Simulation summary

According to DFT (PBEsol), monoclinic Al3P2As (Cc) has a m_h* (harmonic average over directions) of 0.312 m₀, a modulus of rigidity (Hill average) of 43.65 GPa and an E_VRH of 111.2 GPa.
At the DFT (PBEsol) level, cubic Rb2DyCuCl6 (Fm-3m) shows an E_form of -1.8 eV/atom.
According to DFT (PBE), CSiO4 (C2) (remark: doubtful) has a m_h* (harmonic average over directions) of 3.073 m₀.
At the SevenNet-0 (machine-learned potential) level, GaB3As4 (Pmm2) shows a mean atomic volume of 16 Å³ per atom.
At the DFT-LDA level, monoclinic ZnTiWO6 (Cm) (uniaxial strain ε = +2% along [100]) shows a strain energy per atom of 2.121 meV per atom and a longitudinal stress in uniaxial tension (+) or compression (−) of 3.106 GPa.
According to vdW-DF2, tetragonal HgPbSe2 (P4/mmm) has a density of states within about 0.2 eV of the Fermi energy of 0.322 states/eV per atom, a Fermi velocity averaged over the Fermi surface of 4.304 10⁵ m/s, a modulus of rigidity (Hill average) of 16.92 GPa, an E_VRH of 44.31 GPa, a C11 of 62.16 GPa and a C12 of 33.69 GPa.
According to PET-OMat-S (machine-learned potential), tetragonal ordered Ga0.5Al0.5N (I41/amd) has an E_form of -0.6 eV/atom.
According to MACE-MPA-0 (machine-learned potential), orthorhombic Ti3Nb2C2N3 (Imm2) has a bulk modulus B of 280 GPa.
According to DFT (PBEsol), cubic FeCoPt2 (Fm-3m) (remark: not the ground state) has a magnetic moment per atom of 1.4 μB/atom.
At the DFT-LDA level, tetragonal SrAg2As2 (P4/nmm) (remark: doubtful: it includes the strain energy of another functional's geometry) shows an E_form of -0.5 eV/atom.
At the DFT (PBE) level, rock salt indium(III) nitride (Fm-3m) (initial space group Cmcm) shows a mean atomic volume of 13 Å³ per atom. Experimentally, InN (P63mc) has a volume of 15.39 Å³/atom (diffraction).
At the DFT (PBEsol) level, orthorhombic SrBiO2I (Cmcm) (+1% (010) biaxial strain, out-of-plane dimension fixed) shows a theoretical lowest direct bandgap of 3.149 eV.
At the DFT (PBE) level, hexagonal YNbN2S (P-6m2) (uniaxial strain ε = +0.5% along [0001]) shows a mean atomic volume of 15 Å³ per atom.
At the GW (G₀W₀@PBEsol) level, tetragonal YSc2InN4 (P4mm) shows a theoretical lowest direct bandgap of 1.262 eV.
According to r2SCAN meta-GGA, dhcp Al (P63/mmc) (+1% biaxial strain in the (0001) plane) (remark: without LO-TO splitting) has a highest-frequency Γ mode without LO–TO splitting of 342 cm-1.
At the DFT (PBE) level, orthorhombic LaLuAl2O6 (Pmma) (Pmma chemical order, 33% hetero-pairs) shows a mean atomic volume of 11 Å³ per atom.